At the r2SCAN+U+rVV10 level, Sr2CoO2Br2 (I4/mmm) shows an elastic stiffness constant C11 of 139 GPa, an elastic stiffness constant C12 of 73.6 GPa, an elastic stiffness constant C13 of 28.1 GPa, an elastic stiffness constant C33 of 40.2 GPa, an elastic stiffness constant C44 of 30.4 GPa and an elastic stiffness constant C66 of 73.4 GPa.

According to r2SCAN+U, Ba2 Ca1 F14 Mn1 V2 (C2/c) has a principal EFG component Vzz at the Ba site of 5.12 ×10²¹ V/m², a Ba quadrupolar asymmetry parameter ηQ of 0.43, a magnitude of e²qQ/h at the Ba site of 29.2 MHz, a highest-frequency Ba NQR line of 15.0 MHz, a principal EFG component Vzz at the Ca site of -3.18 ×10²¹ V/m² and a Ca quadrupolar asymmetry parameter ηQ of 0.91.

At the r2SCAN+rVV10 level, Br7 S1 Zr3 (P3m1) shows a mean atomic volume of 27.9 Å3/atom.

According to r²SCAN, Ga3 Ni2 Ru1 (P4/mmm) has a ⟨V_Bader⟩(Ni) of 12.2 Å3, a ⟨V_Bader⟩(Ru) of 16.0 Å3 and a ⟨V_Bader⟩(Ga) of 11.5 Å3.

At the r²SCAN level, BaZnGeO4 (P63) shows a number of electrons in occupied 5p states per Ba atom of 5.9, an occupied Ba 5p band centre relative to the VBM of -10.31 eV, a number of electrons in occupied 3d states per Zn atom of 9.9, an occupied Zn 3d band centre relative to the VBM of -3.92 eV, a number of electrons in occupied 4s states per Ge atom of 0.5 and an occupied Ge 4s band centre relative to the VBM of -6.59 eV.

Experiment gives Bi2Ga4O9 (Pbam) a field gradient asymmetry of 0.059 (for Bi, at 77 K, by ²⁰⁹Bi nuclear quadrupole resonance, on a powder) and a quadrupole coupling of 608.3 MHz (for Bi, for ²⁰⁹Bi, at 77 K, by nuclear quadrupole resonance, on a powder). According to r²SCAN, mullite-type Bi₂Ga₄O₉ has a principal EFG component Vzz at the Bi site of -54.1 ×10²¹ V/m², a Bi quadrupolar asymmetry parameter ηQ of 0.06, a magnitude of e²qQ/h at the Bi site of 552 MHz and a highest-frequency Bi NQR line of 91.9 MHz.

According to HSE06, V2F7 (C2/c) has a calculated bandgap of 3.02 eV.

At the r2SCAN+rVV10 level, Tl2SiS3 (P-1) shows a bulk modulus B0 of 22 GPa.